Simulation summary

Task: estimate the LDA result for a sheet of HfZrTaSe6.
Answer: DOS near E_F (about ±0.2 eV) 0.331 states/eV per atom

Task: estimate the PBE result for AlBP2 (space group C2/m) (remark: doubtful).
Answer: DOS near E_F (about ±0.2 eV) 0.039 states/eV per atom

Q: What does r2SCAN+D3(BJ) give for gallium monoselenide (GaSe) (space group F-43m, #216)?
A: The DOS near E_F (about ±0.2 eV) is 0.745 states/eV per atom, the average electron speed at the Fermi level is 4.224 10⁵ m/s and the energy relative to the P-6m2 phase is 490.9 meV atom⁻¹.

Q: What does PBEsol give for Nb3MoN4 (space group Pm-3m, #221) (remark: doubtful)?
A: The DOS near E_F (about ±0.2 eV) is 0.515 states/eV per atom.

Q: What does r²SCAN give for K2TiTeO6 (space group Amm2)?
A: The DOS near E_F (about ±0.2 eV) is 0.049 states/eV per atom.

Q: What does PBEsol give for PdCoSi4 (space group P4/mmm, #123) ((001) biaxial strain, ε = +0.75%)?
A: The DOS near E_F (about ±0.2 eV) is 0.213 states/eV per atom, the E_strain is 0.714 meV atom⁻¹ and the average in-plane stress (tensile positive) is 0.906 GPa.

Q: What does LDA give for CoNi3Al4 (space group P4/mmm, #123) (pressurized to 3 GPa)?
A: The DOS near E_F (about ±0.2 eV) is 0.457 states/eV per atom.

Q: What does revPBE give for PdMg2Zn (space group P4/mmm, #123)?
A: The DOS near E_F (about ±0.2 eV) is 0.306 states/eV per atom and the average electron speed at the Fermi level is 10.46 10⁵ m/s.

Q: What does r2SCAN+D3(BJ)-ATM give for TaZrCN (space group P3m1, #156) (ε_[1-100] = +2.4%, uniaxial)?
A: The DOS near E_F (about ±0.2 eV) is 0.676 states/eV per atom, the average electron speed at the Fermi level is 2.951 10⁵ m/s, the E_strain is 8.515 meV atom⁻¹ and the uniaxial normal stress (compression negative) is 9.809 GPa.

Q: What does r²SCAN give for Pb2HfNbO6 (space group P4/mmm, #123) (ε_[100] = -3%, uniaxial)?
A: The DOS near E_F (about ±0.2 eV) is 0.344 states/eV per atom.

Task: estimate the PBEsol result for TaNbHfN3 (space group Amm2, #38).
Answer: DOS near E_F (about ±0.2 eV) 0.410 states/eV per atom

Task: estimate the PBEsol result for MAX-phase Nb2CGe.
Answer: DOS near E_F (about ±0.2 eV) 0.397 states/eV per atom

Q: What does PBE give for PdFeZn2 (space group P4/mmm, #123)?
A: The DOS near E_F (about ±0.2 eV) is 0.491 states/eV per atom, the average electron speed at the Fermi level is 4.540 10⁵ m/s, the spin polarization around the Fermi energy is -47.44 % and the largest local spin magnetic moment μ_spin is 2.376 μ_B.

Task: estimate the LAK result for NbMoPt2 (space group Pm) (+2% biaxial strain in the (001) plane).
Answer: DOS near E_F (about ±0.2 eV) 0.789 states/eV per atom

Q: What does PBEsol give for CdPd (space group Pm-3m, #221)?
A: The DOS near E_F (about ±0.2 eV) is 0.397 states/eV per atom and the average electron speed at the Fermi level is 8.000 10⁵ m/s.

Q: What does TPSS give for AlGaBi2 (space group P-4m2, #115)?
A: The DOS near E_F (about ±0.2 eV) is 0.305 states/eV per atom.

Q: What does PBEsol give for platinum (Pt)?
A: The DOS near E_F (about ±0.2 eV) is 1.787 states/eV per atom, the average electron speed at the Fermi level is 4.305 10⁵ m/s, the modulus of rigidity (Hill average) is 67.88 GPa, the Young's modulus (Voigt–Reuss–Hill average) is 188.9 GPa, the elastic constant C11 is 360.1 GPa and the elastic constant C12 is 254.8 GPa.
In experiments on Pt (Fm-3m), the shear modulus is 61 GPa (polycrystal, 291 K, pure, cast), the Young's modulus is 172 GPa (fcc), the C11 is 348.7 GPa (single crystal, 300 K, inelastic X-ray scattering) and the C12 is 250.7 GPa (single crystal, 300 K).

Task: estimate the PBE result for MnCoB2 (space group Pmn2_1, #31) (ε_[001] = -2.4%, uniaxial).
Answer: DOS near E_F (about ±0.2 eV) 0.507 states/eV per atom, spin polarization around the Fermi energy -45.05 %, largest local spin magnetic moment μ_spin 1.736 μ_B, E_strain 5.991 meV atom⁻¹ and uniaxial normal stress (compression negative) -9.972 GPa

Task: estimate the PBEsol result for Fe2CoMn (space group P4/mmm, #123).
Answer: DOS near E_F (about ±0.2 eV) 1.563 states/eV per atom, average electron speed at the Fermi level 2.811 10⁵ m/s and largest local spin magnetic moment μ_spin 0.257 μ_B

Task: estimate the PBE result for rock-salt chromium(III) nitride (space group Fm-3m, #225) (remark: not the ground state).
Answer: DOS near E_F (about ±0.2 eV) 0.821 states/eV per atom, average electron speed at the Fermi level 2.231 10⁵ m/s, spin polarization around the Fermi energy 78.31 % and largest local spin magnetic moment μ_spin 2.909 μ_B
Measurements on it find an ordered moment of 2.4 μB (for Cr, in the orthorhombic phase below the Néel point, by neutron diffraction).

Q: What does PBEsol give for B2 iron rhodium (space group Pm-3m, #221)?
A: The DOS near E_F (about ±0.2 eV) is 1.064 states/eV per atom, the average electron speed at the Fermi level is 3.006 10⁵ m/s, the spin polarization around the Fermi energy is -77.53 % and the largest local spin magnetic moment μ_spin is 3.104 μ_B.
In the lab, it shows an ordered moment of 3 μB (CsCl structure, for Fe, neutron scattering).

Q: What does revPBE give for Fe6CoPt (space group P4/mmm, #123) (-3% strain along the [110] axis, no transverse cell relaxation)?
A: The DOS near E_F (about ±0.2 eV) is 0.631 states/eV per atom, the spin polarization around the Fermi energy is -43.73 % and the largest local spin magnetic moment μ_spin is 2.691 μ_B.

Q: What does r²SCAN give for AgY2Ge2 (space group P4/mbm, #127) (remark: doubtful: the average over energy may be far from the value at the Fermi level itself, and can even change the other way)?
A: The DOS near E_F (about ±0.2 eV) is 0.461 states/eV per atom.

Q: What does LDA give for Ni4PtGe3 (space group Pm)?
A: The DOS near E_F (about ±0.2 eV) is 0.495 states/eV per atom.

Task: estimate the PBE result for IrCoAl4 (space group P4/mmm).
Answer: DOS near E_F (about ±0.2 eV) 0.383 states/eV per atom

Task: estimate the optB88-vdW result for Au3CuSn4 (space group C2/m) (+1% biaxial strain in the (001) plane).
Answer: DOS near E_F (about ±0.2 eV) 0.359 states/eV per atom, E_strain 1.380 meV atom⁻¹ and average in-plane stress (tensile positive) 0.862 GPa

Q: What does PBE give for TiPtPd2Si4 (space group Pm, #6)?
A: The DOS near E_F (about ±0.2 eV) is 0.530 states/eV per atom.

Task: estimate the PBEsol result for Co3Pt (space group Pm-3m) (at 20 GPa).
Answer: DOS near E_F (about ±0.2 eV) 1.214 states/eV per atom, average electron speed at the Fermi level 3.412 10⁵ m/s, spin polarization around the Fermi energy -48.37 % and largest local spin magnetic moment μ_spin 1.608 μ_B

Q: What does rev-vdW-DF2 give for TiWN2 (space group P-6m2) (+2% biaxial strain in the (0001) plane) (remark: doubtful: the average over energy may be far from the value at the Fermi level itself, and can even change the other way)?
A: The DOS near E_F (about ±0.2 eV) is 0.493 states/eV per atom.

Q: What does revPBE give for BaFe2PbO6 (space group P4/mmm, #123)?
A: The DOS near E_F (about ±0.2 eV) is 0.228 states/eV per atom, the spin polarization around the Fermi energy is -16.63 % and the largest local spin magnetic moment μ_spin is 2.896 μ_B.

Task: estimate the PBEsol result for MnGeN2 (space group P3m1) (-1% biaxial strain in the (0001) plane) (remark: not the ground state).
Answer: DOS near E_F (about ±0.2 eV) 0.480 states/eV per atom, average electron speed at the Fermi level 2.660 10⁵ m/s, spin polarization around the Fermi energy -50.24 % and largest local spin magnetic moment μ_spin 2.191 μ_B
In the lab, unstrained MnGeN2 (phase not stated) shows an ordered moment of 4.8 μB (for Mn, 4.2 K).

Q: What does r²SCAN give for TaW3Si3Ge (space group Pmm2) (-2.4% biaxial strain in the (100) plane)?
A: The DOS near E_F (about ±0.2 eV) is 0.512 states/eV per atom.